| formula | symmetry | system | theory | remark | result | experiment |
|---|---|---|---|---|---|---|
| hexagonal GaBNP | #187 | +1.2% isotropic strain within the (0001) plane | PBE+D3(BJ) | - | V/N 15.2 A^3/atom | - |
| monoclinic GeSSe | #9 | - | PBE+D3(BJ) | doubtful: it includes the strain energy of another functional's geometry | energy per atom referenced to the I212121 atomic arrangement -0.136 meV/atom | - |
| tetragonal ordered LiCl<sub>0.8</sub>Br<sub>0.2</sub> | #139 | - | r²SCAN | - | V/N 17.5 A^3/atom | - |
| Lu2ScGa9 | P-3m1 | - | PET-MAD-S 1.6 (machine-learned potential) | - | C<sub>44</sub> 53.08 GPa; ν<sub>H</sub> 0.208; polycrystalline P-wave velocity 4.232 km s⁻¹; transverse wave speed c<sub>T</sub> in a polycrystalline solid 2.570 km s⁻¹; Debye temperature from elastic constants 324.8 K | - |
| SnHf3Ge4 | P-43m | - | PBEsol | - | ρ 6.961 g cm⁻³; mean NN distance 2.629 Å; lattice constant a 6.085 Å; mean bond length between the Hf site and its 4 nearest neighbours 2.624 Å | - |
| orthorhombic Ti<sub>3</sub>ZrSr<sub>4</sub>O<sub>12</sub> | #47 | - | r²SCAN | - | electron band mass 0.68 m₀ | - |
| AlGaIn2O6 | #146 | - | PBE0@PBE | - | calculated minimum vertical band gap 4.353 eV | - |
| orthorhombic ordered Hf<sub>0.75</sub>Zr<sub>0.25</sub>O<sub>2</sub> | #65 | at 5 GPa | PBE0@PBE | - | calculated minimum vertical band gap 6.168 eV | - |
| BiFeO3 | P4mm | -0.8% biaxial strain in the (001) plane | rev-vdW-DF2 | - | V/N 13.0 A^3/atom | unstrained BiFeO3 (R3c): volume 12.46 Å³/atom (298 K, diffraction) |
| rhombohedral Ag<sub>2</sub>Au<sub>5</sub> | #166 | -0.75% isotropic strain within the (0001) plane | PET-OMAD-S (machine-learned potential) | - | strain-induced change in total energy 1.060 meV/atom; average in-plane stress (tensile positive) -1.395 GPa | - |
| NbMnIrNi | Pmm2 | +1% uniaxial strain along [100] | PBEsol | - | DOS near E<sub>F</sub> (about ±0.4 eV) 0.955 states/eV per atom; maximum local spin moment 2.729 μ_B; strain-induced change in total energy 0.950 meV/atom; tension-positive uniaxial stress 2.506 GPa | - |
| Zr2Ta3N5 | R-3m | - | PET-OMat-S (machine-learned potential) | - | V/N 11.3 A^3/atom | - |
| rhombohedral ordered InP<sub>0.6</sub>As<sub>0.4</sub> | #160 | - | LDA | doubtful: it includes the strain energy of another functional's geometry | formation energy per atom -0.18 eV per atom | - |
| hexagonal CuCo | #194 | - | MEAM (force field) | - | V/N 11.6 A^3/atom | - |
| wurtzite InN | P63mc | - | PET-OMat-S (machine-learned potential) | - | G<sub>H</sub> 55.64 GPa; VRH Young's modulus 144.4 GPa; C<sub>11</sub> 198.5 GPa; C<sub>12</sub> 84.21 GPa; C<sub>13</sub> 76.81 GPa; C<sub>33</sub> 198.6 GPa | C12 104 GPa (wurtzite, 300 K); InN (P63mc): C11 225 GPa (film, grazing-incidence inelastic x-ray scattering), C13 108 GPa (film, grazing-incidence inelastic x-ray scattering), C33 265 GPa (film, grazing-incidence inelastic x-ray scattering) |
| tetragonal ZrHfGe<sub>2</sub>O<sub>8</sub> | #82 | +0.8% isotropic strain within the (001) plane | PBE | - | lattice constant a 4.952 Å; c-axis length 10.57 Å; ρ 6.954 g cm⁻³; mean NN distance 1.869 Å; shortest Hf–X distance (X in the first shell) 2.159 Å; maximum distance from Hf to its first-shell neighbors 2.274 Å | - |